According to HSE06@PBE, MgZn₃O₄ in Pmm2 (at 10 GPa) has a calculated band gap of 3.20 eV. Experimentally, MgZn3O4 (alloy, P63mc) has a band gap of 3.83 eV (film, optical absorption).